First-principles data

## CuIn₄Ni [I422, no. 97]
PET-OMat-S (machine-learned potential) results
elastic constant C44: 12.10 GPa
Poisson's ratio (Hill average): 0.403
longitudinal speed of sound in a polycrystal: 3.291 km/s
transverse speed of sound in a polycrystal: 1.330 km/s
elastic Debye temperature: 167.1 K

## ordered GeS₀.₅Se₀.₅ [R3̄m, no. 166]
PET-OMat-S (machine-learned potential) results
elastic constant C44: 50.77 GPa
Poisson's ratio (Hill average): 0.254
longitudinal speed of sound in a polycrystal: 4.549 km/s
transverse speed of sound in a polycrystal: 2.614 km/s
elastic Debye temperature: 311.1 K

## Ir₃Pd [Pm3̄m, no. 221]
PBEsol results
elastic constant C44: 190.7 GPa
Poisson's ratio (Hill average): 0.295
longitudinal speed of sound in a polycrystal: 5.246 km/s
transverse speed of sound in a polycrystal: 2.831 km/s
elastic Debye temperature: 388.9 K

## CaPSY [P4/mmm, no. 123], on the lattice of CaYAsS
SevenNet-0 (machine-learned potential) results
elastic constant C44: 30.69 GPa

## In [I4/mmm, no. 139]
PBEsol results
elastic constant C44: 12.32 GPa
experiment: C44 6.51 GPa (single crystal, 300 K)

## ordered RbBr₀.₇₅Cl₀.₂₅ [Im3̄m, no. 229]
r2SCAN+D4 results
elastic constant C44: 8.57 GPa
Poisson's ratio (Hill average): 0.252
longitudinal speed of sound in a polycrystal: 2.958 km/s
transverse speed of sound in a polycrystal: 1.704 km/s
elastic Debye temperature: 174.6 K

## ordered Hg₀.₃₇₅Zn₀.₆₂₅Se [P3m1, no. 156]
Stillinger-Weber (force field) results
elastic constant C44: 19.02 GPa

## ordered In₀.₅Ga₀.₅Te [P6̄m2, no. 187]
MACE-MPA-0+D3(BJ) (machine-learned potential) results
elastic constant C44: 7.48 GPa

## ScSiY [I4/mmm, no. 139]
PET-OMat-S (machine-learned potential) results
elastic constant C44: 43.68 GPa

## Co₉NbTaTi [P4mm, no. 99]
MACE-MPA-0 (machine-learned potential) results
elastic constant C44: 140.7 GPa
Poisson's ratio (Hill average): 0.295
longitudinal speed of sound in a polycrystal: 5.999 km/s
transverse speed of sound in a polycrystal: 3.232 km/s
elastic Debye temperature: 469.0 K

## Al3PAs2 [P3m1], on the lattice of Ga3PAs2
GFN1-xTB (tight binding) results
elastic constant C44: 24.51 GPa
Poisson's ratio (Hill average): 0.233
longitudinal speed of sound in a polycrystal: 5.066 km/s
transverse speed of sound in a polycrystal: 2.989 km/s
elastic Debye temperature: 344.4 K

## AlGa₂InO₆ [R3, no. 146]
SevenNet-l3i5 (machine-learned potential) results
elastic constant C44: 69.80 GPa
Poisson's ratio (Hill average): 0.310
longitudinal speed of sound in a polycrystal: 7.030 km/s
transverse speed of sound in a polycrystal: 3.687 km/s
elastic Debye temperature: 561.1 K

## ordered Mg₀.₅Zn₀.₅O [I4̄2d, no. 122]
rigid-ion Morse (force field) results
elastic constant C44: 63.28 GPa

## fcc Ru
r2SCAN+rVV10 results
elastic constant C44: 274.1 GPa
Poisson's ratio (Hill average): 0.250
longitudinal speed of sound in a polycrystal: 7.055 km/s
transverse speed of sound in a polycrystal: 4.074 km/s
elastic Debye temperature: 565.2 K
experiment: Ru (P63/mmc): longitudinal speed of sound 6728 m/s (polycrystal, 293 K), Debye temperature 555 K (compiled low-temperature limit); Ru (hcp, P63/mmc): Poisson's ratio 0.25 (298 K, annealed), transverse speed of sound 3740 m/s

## GaO₃Y [P6₃cm, no. 185], on the lattice of ScGaO3
r2SCAN results
elastic constant C44: 116.0 GPa
Poisson's ratio (Hill average): 0.357
longitudinal speed of sound in a polycrystal: 7.870 km/s
transverse speed of sound in a polycrystal: 3.708 km/s
elastic Debye temperature: 561.0 K

## Co₂FeMn [P4mm, no. 99]
SevenNet-0 (machine-learned potential) results
elastic constant C44: 167.3 GPa
Poisson's ratio (Hill average): 0.380
longitudinal speed of sound in a polycrystal: 7.552 km/s
transverse speed of sound in a polycrystal: 3.325 km/s
elastic Debye temperature: 511.7 K

## L12 Au₃Pd [Pm3̄m, no. 221]
PBEsol results
elastic constant C44: 46.06 GPa
Poisson's ratio (Hill average): 0.417
longitudinal speed of sound in a polycrystal: 3.569 km/s
transverse speed of sound in a polycrystal: 1.344 km/s
elastic Debye temperature: 178.1 K

## ZrTiMo4N6 [P-3m1]
PET-OMAD-S (machine-learned potential) results
elastic constant C44: 241.9 GPa

## Al₂Mn₃Ta₃ [R3m, no. 160]
PET-OMat-S (machine-learned potential) results
elastic constant C44: 61.35 GPa
Poisson's ratio (Hill average): 0.344
longitudinal speed of sound in a polycrystal: 4.634 km/s
transverse speed of sound in a polycrystal: 2.257 km/s
elastic Debye temperature: 308.7 K

## BiO₆Sc₂Ti [R3, no. 146]
PET-OMat-S (machine-learned potential) results
elastic constant C44: 49.18 GPa
Poisson's ratio (Hill average): 0.345
longitudinal speed of sound in a polycrystal: 5.762 km/s
transverse speed of sound in a polycrystal: 2.805 km/s
elastic Debye temperature: 401.8 K

## C₄Ge₄Si₅Sn₃ [P3m1, no. 156]
PET-OMAD-S (machine-learned potential) results
elastic constant C44: 45.34 GPa
Poisson's ratio (Hill average): 0.290
Vickers hardness (empirical estimate): 7.116 GPa
longitudinal speed of sound in a polycrystal: 5.665 km/s
transverse speed of sound in a polycrystal: 3.080 km/s
elastic Debye temperature: 394.4 K

## Mo [Im-3m]
AM05 results
elastic constant C44: 108.5 GPa
Poisson's ratio (Hill average): 0.305
longitudinal speed of sound in a polycrystal: 6.624 km/s
transverse speed of sound in a polycrystal: 3.509 km/s
elastic Debye temperature: 469.6 K
experiment: C44 110 GPa (bcc, single crystal, 298 K), Poisson's ratio 0.3 (bcc, polycrystal, from sound speeds), longitudinal speed of sound 6300 m/s (typical value), transverse speed of sound 3.489 km/s (bcc, polycrystal), Debye temperature 379 K (calorimetric)

## HPSr₂ [P3m1, no. 156]
PET-OMat-S (machine-learned potential) results
elastic constant C44: 6.75 GPa
Poisson's ratio (Hill average): 0.303
longitudinal speed of sound in a polycrystal: 3.725 km/s
transverse speed of sound in a polycrystal: 1.980 km/s
elastic Debye temperature: 212.1 K

## ordered Sn₀.₅Ge₀.₁₂₅Si₀.₃₇₅ [R3m, no. 160]
PET-OMat-S (machine-learned potential) results
elastic constant C44: 17.31 GPa